DFT results

r2SCAN meta-GGA gives iron nickel silicide (Fe2NiSi6) (space group No. 65) a net magnetization of 0.00 μB/atom.
r²SCAN+D4 gives SO2 (space group No. 41) an average volume per atom of 17.4 Å3/atom. When SO2 (Aea2) is measured, the volume is 18.45 Å³/atom (143 K, diffraction).
r2SCAN meta-GGA gives barium strontium lead oxide (Ba2SrPb2O7) (space group No. 8) an average volume per atom of 16.5 Å3/atom.
r2SCAN meta-GGA gives Ca3MgPb2 (space group I-42d) a mass per unit volume of 4.56 g/cc, an energy above the lowest-energy combination of other phases of 77 meV per atom and a cohesive energy per atom of 2.84 eV atom⁻¹.
HSE06 hybrid DFT predicts that HgB2S4 (space group No. 148) has a calculated Eg^dir of 3.89 eV.
r2SCAN meta-GGA gives the Ir-Bi compound IrBi2 (space group No. 58) an E_f of -0.04 eV atom⁻¹.
DFT (PBE) predicts that cesium iron oxide (Cs4FeO4) (space group No. 82) has a calculated band gap of 1.15 eV.
HSE06 hybrid DFT gives KScV3O5 (space group Pm) a net magnetization of 0.00 μB/atom.
r²SCAN+D3 predicts that barium copper selenide (BaCu2Se2) (space group No. 62) has a net magnetization of 0.00 μB/atom.
r2SCAN meta-GGA predicts that calcium titanium oxide (CaTi2O5) (space group No. 12) has an average volume per atom of 11.3 Å3/atom.
r2SCAN meta-GGA gives CoMnSi2N4 (space group No. 82) an E_f of -0.88 eV atom⁻¹.
r2SCAN meta-GGA predicts that VNiP (space group P-62m) (no spin) has a shear modulus μ of 111 GPa and an E-modulus of 286 GPa.
DFT (PBE) gives the Ir-Ga compound IrGa (space group No. 198) a B0 of 195 GPa.
r2SCAN meta-GGA predicts that the Gd-Pt-Cu-Be compound GdPtCu3Be (space group No. 160) has a largest local moment of 7.05 μ_B, a magnetic polarization J of 0.00 T, a Fermi-level spin polarization magnitude of 0.0 % and an energy of the lowest non-ferromagnetic order relative to the ferromagnetic state of -4 meV per magnetic atom.
r2SCAN meta-GGA gives TiVH (space group P4/nmm) a mass per unit volume of 5.02 g/cc, an energy above the lowest-energy combination of other phases of 46 meV per atom, a cohesive energy per atom of 4.13 eV atom⁻¹ and an electronic density of states at the Fermi level N(EF) of 0.70 per eV per atom.
r2SCAN meta-GGA predicts that cesium vanadium oxide (Cs2V5O13) (space group No. 107) has a net magnetization of 0.00 μB/atom.
r²SCAN+rVV10 predicts that silver lutetium bismuth sulfide (Ag2LuBiS4) (space group No. 166) has a mass per unit volume of 7.17 g/cc, an energy above the lowest-energy combination of other phases of 14 meV per atom and a cohesive energy per atom of 4.13 eV atom⁻¹.
PBE0 predicts that LiBC2O6 (space group No. 5) has an E_f of -1.81 eV atom⁻¹.
r2SCAN meta-GGA predicts that B2O3 (space group No. 60) has a calculated band gap of 9.32 eV. In experiments on B2O3 (phase not stated), the band gap is 9.0 eV.
r²SCAN+U predicts that potassium tungsten oxide (K2W4O13) (space group No. 42) has an E_f of -2.20 eV atom⁻¹.
r2SCAN meta-GGA gives the Hf-Ni-Cu compound Hf4NiCu (space group No. 97) an average volume per atom of 18.0 Å3/atom.
r2SCAN meta-GGA predicts that sodium calcium copper arsenide (Na2CaCu2As2) (space group No. 6) has a calculated band gap of 0.92 eV.
r²SCAN+rVV10 gives Mn2Ni2Be (space group I4/mmm) an E_f of -0.26 eV atom⁻¹.
the Bethe-Salpeter equation (on r²SCAN's bands) predicts that double perovskite Ba2LuTaO6 has an Eb^BSE (lowest singlet exciton) of 0.651 eV, an offset above S1 of the lowest singlet exciton that is not optically dark of 133 meV and an exciton singlet–triplet splitting of 132.4 meV.